DFT results

At the r2SCAN meta-GGA level, Ti (space group P6/mmm) (remark: the magnetic order is undecided) shows a maximum local moment m_max of 0.46 Bohr magnetons, a saturation magnetisation μ_0M_s of 0.05 T, an absolute spin polarisation at the Fermi level of 9 % and an energy gain of the FM state over the most stable alternative spin configuration of -1 meV per magnetic atom.
At the r2SCAN meta-GGA level, the Fe-Ni compound FeNi4 (space group Cmmm) shows a maximum local moment m_max of 3.15 Bohr magnetons, a saturation magnetisation μ_0M_s of 1.29 T, an absolute spin polarisation at the Fermi level of 58 % and an energy gain of the FM state over the most stable alternative spin configuration of 30 meV per magnetic atom. In the lab, FeNi4 (Fm-3m) shows a saturation magnetisation of 1.04 T (298 K).
According to r2SCAN meta-GGA, the Ba-Ca compound Ba6Ca7 (space group C2/m) (remark: the magnetic order is undecided) has a maximum local moment m_max of 0.02 Bohr magnetons, a saturation magnetisation μ_0M_s of 0.01 T and an absolute spin polarisation at the Fermi level of 4 %.
At the r2SCAN meta-GGA level, the gadolinium lutetium aluminum oxide Gd11LuAl20O48 (space group F222) (remark: the magnetic order is undecided) shows a maximum local moment m_max of 6.87 Bohr magnetons, a saturation magnetisation μ_0M_s of 0.09 T and an energy gain of the FM state over the most stable alternative spin configuration of -1 meV per magnetic atom.
At the r2SCAN meta-GGA level, MnAl2Ge (space group Cmcm) shows a maximum local moment m_max of 1.91 Bohr magnetons, a saturation magnetisation μ_0M_s of 0.00 T, an absolute spin polarisation at the Fermi level of 0.00 % and an energy gain of the FM state over the most stable alternative spin configuration of -146 meV per magnetic atom.
At the r2SCAN+rVV10 level, the Sr-Mg-Cu compound Sr2MgCu2 (space group Immm) (remark: the magnetic order is undecided) shows a maximum local moment m_max of 0.03 Bohr magnetons, a saturation magnetisation μ_0M_s of 0.03 T and an absolute spin polarisation at the Fermi level of 9 %.
At the r2SCAN meta-GGA level, Fe8Co (space group I4/mmm) shows a maximum local moment m_max of 2.87 Bohr magnetons, a saturation magnetisation μ_0M_s of 2.56 T, an absolute spin polarisation at the Fermi level of 66 % and an energy gain of the FM state over the most stable alternative spin configuration of 215 meV per magnetic atom.
According to r2SCAN meta-GGA, Mg4VO5 (space group R-3m) has a maximum local moment m_max of 2.09 Bohr magnetons, a saturation magnetisation μ_0M_s of 0.00 T and an energy gain of the FM state over the most stable alternative spin configuration of -368 meV per magnetic atom.
At the r2SCAN meta-GGA level, the Hf-Mn-Sn compound HfMn6Sn6 (space group P6/mmm) shows a maximum local moment m_max of 3.58 Bohr magnetons, a saturation magnetisation μ_0M_s of 0.00 T, an absolute spin polarisation at the Fermi level of 0.00 % and an energy gain of the FM state over the most stable alternative spin configuration of -29 meV per magnetic atom. In experiments on it, the ordered moment is 2.18 μB (for Mn, at 2 K, by neutron diffraction).
According to r2SCAN meta-GGA, VO2(M1) (space group P21/c) has a maximum local moment m_max of 0.86 Bohr magnetons, a saturation magnetisation μ_0M_s of 0.40 T, an absolute spin polarisation at the Fermi level of 100 % and an energy gain of the FM state over the most stable alternative spin configuration of 54.9 meV per magnetic atom.
At the r2SCAN meta-GGA level, Zr9C4O2 (space group P-3c1) (remark: the magnetic order is undecided) shows a maximum local moment m_max of 0.06 Bohr magnetons, a saturation magnetisation μ_0M_s of 0.05 T and an absolute spin polarisation at the Fermi level of 24 %.
According to r2SCAN meta-GGA, Cr (space group Im-3m) has a maximum local moment m_max of 2.51 Bohr magnetons, a saturation magnetisation μ_0M_s of 0.00 T, an absolute spin polarisation at the Fermi level of 0.00 % and an energy gain of the FM state over the most stable alternative spin configuration of -262.5 meV per magnetic atom. In experiments on it, the ordered moment is 0.4 μB (for Cr, neutron diffraction).
At the r2SCAN+rVV10 level, Sn8Zn4Cd3FeSb16 (space group I-4) shows a maximum local moment m_max of 3.19 Bohr magnetons, a saturation magnetisation μ_0M_s of 0.00 T and an energy gain of the FM state over the most stable alternative spin configuration of -13 meV per magnetic atom.
According to DFT (PBEsol), the chromium silicide Cr3Si4 (space group I4/mmm) has a maximum local moment m_max of 1.09 Bohr magnetons, a saturation magnetisation μ_0M_s of 0.00 T, an absolute spin polarisation at the Fermi level of 0.00 % and an energy gain of the FM state over the most stable alternative spin configuration of -25 meV per magnetic atom.
At the r2SCAN meta-GGA level, the Mn-Ga compound Mn2Ga3 (space group P4/mmm) shows a maximum local moment m_max of 3.37 Bohr magnetons, a saturation magnetisation μ_0M_s of 0.00 T, an absolute spin polarisation at the Fermi level of 0.00 % and an energy gain of the FM state over the most stable alternative spin configuration of -54.1 meV per magnetic atom.
According to r2SCAN+rVV10, the Y-Ag-Zn compound Y2Ag2Zn (space group Immm) (remark: the magnetic order is undecided) has a maximum local moment m_max of 0.09 Bohr magnetons, a saturation magnetisation μ_0M_s of 0.05 T and an absolute spin polarisation at the Fermi level of 20 %.
According to r2SCAN meta-GGA, Gd7Ni8SbO16 (space group P-1) (remark: the magnetic order is undecided) has a maximum local moment m_max of 6.85 Bohr magnetons, a saturation magnetisation μ_0M_s of 0.94 T and an energy gain of the FM state over the most stable alternative spin configuration of -7 meV per magnetic atom.
At the r2SCAN meta-GGA level, the Sc-Zr-Ga compound ScZr2Ga2 (space group P4/mbm) shows a maximum local moment m_max of 0.24 Bohr magnetons, a saturation magnetisation μ_0M_s of 0.12 T, an absolute spin polarisation at the Fermi level of 48 % and an energy gain of the FM state over the most stable alternative spin configuration of 5 meV per magnetic atom.
According to r2SCAN+U+rVV10, inverse spinel Fe2NiO4 (space group Imma) has a maximum local moment m_max of 3.95 Bohr magnetons, a saturation magnetisation μ_0M_s of 0.32 T and an energy gain of the FM state over the most stable alternative spin configuration of -212 meV per magnetic atom. As measured, Fe2NiO4 (inverse spinel, Fd-3m) has an ordered moment of 4.73 μB (for Fe, octahedral B site, neutron diffraction). As measured, Fe2NiO4 (spinel, Fd-3m) has a saturation magnetisation of 0.34 T (298 K).
According to HSE06 hybrid DFT, the manganese zirconium molybdenum oxide MnZr7Mo8O32 (space group P1) (remark: the magnetic order is undecided) has a maximum local moment m_max of 4.27 Bohr magnetons, a saturation magnetisation μ_0M_s of 0.20 T and an energy gain of the FM state over the most stable alternative spin configuration of -8 meV per magnetic atom.
According to r2SCAN meta-GGA, the hafnium manganese germanide HfMnGe (space group Pnma) has a maximum local moment m_max of 3.31 Bohr magnetons, a saturation magnetisation μ_0M_s of 0.00 T, an absolute spin polarisation at the Fermi level of 0.00 % and an energy gain of the FM state over the most stable alternative spin configuration of -34 meV per magnetic atom.
At the r2SCAN+rVV10 level, the Zr-Fe-Al compound Zr6FeAl2 (space group P-62m) shows a maximum local moment m_max of 1.41 Bohr magnetons, a saturation magnetisation μ_0M_s of 0.00 T, an absolute spin polarisation at the Fermi level of 0.00 % and an energy gain of the FM state over the most stable alternative spin configuration of -16 meV per magnetic atom.
According to r2SCAN meta-GGA, the Fe-Co compound FeCo6 (space group R-3m) has a maximum local moment m_max of 2.96 Bohr magnetons, a saturation magnetisation μ_0M_s of 2.16 T, an absolute spin polarisation at the Fermi level of 73 % and an energy gain of the FM state over the most stable alternative spin configuration of 126 meV per magnetic atom.
At the r2SCAN meta-GGA level, the Fe-Ga compound Fe13Ga3 (space group Amm2) shows a maximum local moment m_max of 2.79 Bohr magnetons, a saturation magnetisation μ_0M_s of 2.03 T, an absolute spin polarisation at the Fermi level of 43 % and an energy gain of the FM state over the most stable alternative spin configuration of 116 meV per magnetic atom.